Computed values

LiBaAs (P-6m2) by PBEsol → bulk modulus 38 GPa
Al6AsN5 (P31m) by r2SCAN → bulk modulus 176 GPa
BeCdZn2S4 (Cm) by PET-MAD-S 1.6 (machine-learned potential) → bulk modulus 74 GPa
Sr2Nb2O7 (C2/m) by PBEsol → bulk modulus 83 GPa
V3Mo3Pd2 (R32) by PET-OMat-S (machine-learned potential) → bulk modulus 212 GPa
Y2PdAg (Fm-3m) by PET-OMAD-S (machine-learned potential) → bulk modulus 83 GPa
MnCuPt8 (P4/m) by MACE-MPA-0 (machine-learned potential) (remark: not the ground state) → bulk modulus 222 GPa
ZrTe (P-6m2) by PBEsol → bulk modulus 105 GPa
TiZrW2N4 (Amm2) by PET-OMAD-S (machine-learned potential) → bulk modulus 296 GPa
Sc3Ru3Ge2Si (P-62m) by MACE-MPA-0 (machine-learned potential) → bulk modulus 152 GPa
ordered Hg0.5Zn0.5Se (Pmc21) by Stillinger-Weber (force field) → bulk modulus 58 GPa
HfTiSi (Ima2) by PET-OMat-S (machine-learned potential) → bulk modulus 136 GPa
Cs2PdTe2 (Immm) by PET-OMAD-S (machine-learned potential) → bulk modulus 21 GPa
HSbS2 (C2/m) by PBEsol+D3(BJ) → bulk modulus 30 GPa
La2TaNb3Ir4 (C222) by MACE-MPA-0 (machine-learned potential) → bulk modulus 135 GPa
Mo7Ir (Pm-3) by PBEsol → bulk modulus 290 GPa
β-Ga2O3 (C2/m) by PBEsol → bulk modulus 169 GPa; vs lab value: bulk modulus 182.6 GPa (single crystal, resonant ultrasound spectroscopy)
Zr3AgZn2 (P4mm) by PBEsol → bulk modulus 106 GPa
MgIrZn2 (I-4m2) by PBEsol → bulk modulus 137 GPa
LaInAl (P63/mmc) by HSE06 (remark: doubtful: it relaxed to a cell whose proportions differ from the given one's by over 8%) → bulk modulus 54 GPa
GdIr (P63/mmc) by PBEsol → bulk modulus 111 GPa
CuAg3In (Cm) by PET-OMAD-S (machine-learned potential) → bulk modulus 106 GPa
ordered Cd0.875Hg0.125Se (P3m1) by PBEsol → bulk modulus 52 GPa
Ti3NiN (Cmcm) by PBEsol → bulk modulus 194 GPa